Q: What does SevenNet-0 (machine-learned potential) give for PdPt2Bi2 (R-3m) (+1% biaxial strain in the (0001) plane) (remark: without LO-TO splitting)?
A: The top optical phonon is 135 cm⁻¹.

Q: What does PET-MAD-S 1.6 (machine-learned potential) give for NbRhSn (F-43m) (+1.5% uniaxial strain along [111])?
A: The energy relative to the unstrained cell is 2.006 meV/atom and the uniaxial stress, positive in tension is 2.158 GPa.

Q: What does PET-MAD-S 1.6 (machine-learned potential) give for K2HgSiSSe3 (Cm)?
A: The lowest optical phonon at the zone centre (negative if imaginary) is 36.17 cm⁻¹.

Q: What does HSE06 give for Zr2TaNbO8F2 (P2)?
A: The volume is 13.2 Å³ per atom.

Q: What does r²SCAN give for Hf2ZrTi6CN2 (Cm)?
A: The energy of formation is -0.93 eV per atom.

Q: What does HSE06 give for rutile SnO2 (P42/mnm) (+3% biaxial strain in the (100) plane)?
A: The volume is 12.3 Å³ per atom.
In experiments on unstrained SnO2 (P42/mnm), the volume is 11.92 Å³/atom (diffraction).

Q: What does PBEsol give for TaMoRu3Pt3 (P-6m2)?
A: The bulk modulus is 313 GPa.

Q: What does r²SCAN give for Ca4Po3Te (Pm-3m) (+2.4% biaxial strain in the (001) plane)?
A: The computed smallest direct gap is 1.919 eV.

Task: estimate the r²SCAN result for Mn2CoB2 (Cmmm).
Answer: lowest optical phonon at the zone centre (negative if imaginary) 238.7 cm⁻¹

Task: estimate the AM05 result for Sc4SnN2S (P-6m2).
Answer: density of states within about 0.2 eV of the Fermi level 0.344 states/eV per atom

Q: What does r2SCAN+rVV10 give for MgIn3O (Pm-3m)?
A: The volume is 21.8 Å³ per atom.

Task: estimate the r²SCAN result for SrPt2Cd3 (P6/mmm).
Answer: volume 22.0 Å³ per atom

Task: estimate the PET-OMAD-S+D3(BJ) (machine-learned potential) result for calcium selenogallate (P-42m) (remark: without LO-TO splitting).
Answer: top optical phonon 280 cm⁻¹

Q: What does PBEsol+DMFT give for Co4PtAl5 (P4/mmm)?
A: The largest lasting moment of a d shell in the paramagnet is 0.137 μB, the largest instantaneous moment of a d shell is 1.318 μB and the mass enhancement of the quasiparticles is 1.329.

Task: estimate the r²SCAN result for NaGaGeSe2S2 (C2).
Answer: hole mass (harmonic mean over directions) 0.759 m_e, highest zone-centre vibration of the computed cell 386.0 cm⁻¹ and energy of mixing from NaGaGeS4 and NaGaGeSe4 in the I-4 structure -3.137 meV/atom

Q: What does r²SCAN give for Ti2RuSi2 (Immm) (+1.6% biaxial strain in the (001) plane) (remark: without LO-TO splitting)?
A: The top optical phonon is 467 cm⁻¹.

Task: estimate the HSE06 result for Hf6NiGe2 (P-62m) (+1% strain along the [0001] axis, no transverse cell relaxation).
Answer: density of states within about 0.2 eV of the Fermi level 0.596 states/eV per atom

Q: What does LDA give for Sc2Ir3Zn (P-3m1)?
A: The density of states within about 0.2 eV of the Fermi level is 0.310 states/eV per atom.

Task: estimate the PBEsol result for Fe7Ga (I4/mmm) (+1.5% biaxial strain parallel to (110)) (remark: without LO-TO splitting).
Answer: top optical phonon 303 cm⁻¹

Task: estimate the GFN1-xTB (tight binding) result for In5AlP4As2 (P3m1) (+2.4% biaxial strain parallel to (0001), zero out-of-plane strain).
Answer: lowest optical phonon at the zone centre (negative if imaginary) 26.37 cm⁻¹

Q: What does LDA give for Ti2C (P42/mnm) (on the lattice of Zr2C)?
A: The computed band gap is 0.00 eV.

Q: What does PBEsol give for CaPbC4N4S4 (C2) (remark: without LO-TO splitting)?
A: The top optical phonon is 2036 cm⁻¹.

Q: What does PBEsol give for Ba3STe2 (P-3m1)?
A: The energy of formation is -1.87 eV per atom.

Q: What does HSE06 give for Cu3Al2 (I4/mmm) (remark: doubtful: it includes the strain energy of another functional's geometry)?
A: The energy of formation is -0.21 eV per atom.
As measured, Cu3Al2 (phase not stated) has a formation enthalpy of -26.2 kcal/mol (298 K).

Q: What does HSE06 give for V2In (I4/mmm)?
A: The energy of formation is -0.04 eV per atom.

Task: estimate the HSE06 result for La6IrO12 (R-3) (+2.4% uniaxial strain along [0001]).
Answer: lattice constant a 10.21 Å, lattice constant c 10.14 Å, density 6.624 g/cm³, mean distance to the nearest neighbour 2.186 Å, shortest distance from La to its first shell of neighbours 2.325 Å and longest distance from La to its first shell of neighbours 2.741 Å

Task: estimate the rev-vdW-DF2 result for Ag3Pd (Pm-3m) (on the lattice of Ag3Cu) (remark: doubtful).
Answer: density of states within about 0.2 eV of the Fermi level 0.267 states/eV per atom and mean Fermi velocity 9.117 10⁵ m/s

Q: What does PBEsol+U give for BaCu2O2 (I41/amd)?
A: The computed band gap is 1.71 eV.

Q: What does PET-OMAD-S (machine-learned potential) give for RuNi2Al3 (P4/mmm)?
A: The volume is 12.3 Å³ per atom.

Q: What does DD-RSH-CAM give for SrBa3S4 (R-3m)?
A: The computed band gap is 3.88 eV.

Task: estimate the PBEsol result for Ta2NbSi2 (P4/mbm).
Answer: density of states within about 0.2 eV of the Fermi level 0.610 states/eV per atom, shear modulus (Hill average) 123.8 GPa, Young's modulus (Hill average) 311.9 GPa, elastic constant C11 381.0 GPa, elastic constant C12 133.9 GPa and elastic constant C13 153.5 GPa

Q: What does r²SCAN give for AuSiAs (R3m) (uniaxial [11-20] strain of -1.5%)?
A: The lattice constant a is 3.642 Å, the lattice constant c is 17.70 Å, the density is 7.414 g/cm³, the mean distance to the nearest neighbour is 2.329 Å, the shortest distance from Au to its first shell of neighbours is 2.314 Å and the longest distance from Au to its first shell of neighbours is 2.489 Å.